Computed values

In4SnO8 (C2/m, #12) | DFT-PBEsol | mean atomic volume: 14.3 Å^3/atom
Ta2Al (P63/mmc, #194) | DFT (LDA) | mean atomic volume: 16.4 Å^3/atom
galena (PbS) (Fm-3m), +0.5% uniaxial strain along [110] | r²SCAN+SOC | mean atomic volume: 26.4 Å^3/atom; vs measured: unstrained PbS (Fm-3m): volume = 25.91 Å³/atom (150 K, diffraction)
VSi2 (Fddd, #70), (100)-plane biaxial strain: -1.5% | SevenNet-l3i5 (machine-learned potential) | mean atomic volume: 12.5 Å^3/atom; vs measured: unstrained VSi2 (P6422): volume = 12.82 Å³/atom (diffraction)
SrSn4Se3S2 (Immm, #71) | DFT-r2SCAN | mean atomic volume: 27.0 Å^3/atom
CuAu-ordered GaAlN2 (P-4m2, #115) | PBEsol+D3(BJ) | mean atomic volume: 10.8 Å^3/atom
CuAlS2 (P42/m) | DFT-r2SCAN | mean atomic volume: 23.8 Å^3/atom; vs measured: CuAlS2 (I-42d): volume = 18.57 Å³/atom (diffraction)
YTlSe2 (P63/mmc, #194) | SCAN | mean atomic volume: 28.9 Å^3/atom
CdHgSTe (Pmm2), +1.6% biaxial strain in the (001) plane | GAM | mean atomic volume: 33.2 Å^3/atom
CaCuO2 (P4/mmm, #123), +2% [100] uniaxial strain | DFT-HSE06 | mean atomic volume: 11.8 Å^3/atom
Ni5SbTe2 (I4/mmm, #139), pressure: 2 GPa | DFT (LDA) | mean atomic volume: 15.5 Å^3/atom
Li2Ca2Br5Cl (P1) | DFT-HSE06 | mean atomic volume: 27.6 Å^3/atom
CoNi5 (P4/mmm, #123), -0.8% [110] uniaxial strain | DFT-r2SCAN | mean atomic volume: 10.5 Å^3/atom
TaCuAl (Imma, #74) | DFT-HSE06 | mean atomic volume: 14.5 Å^3/atom
Cs4Mg2Cd2As3P (Fmm2, #42) | PET-MAD-S 1.6 (machine-learned potential) | mean atomic volume: 30.7 Å^3/atom
SrYAgSe3 (Cmcm) | SevenNet-0 (machine-learned potential) | mean atomic volume: 26.2 Å^3/atom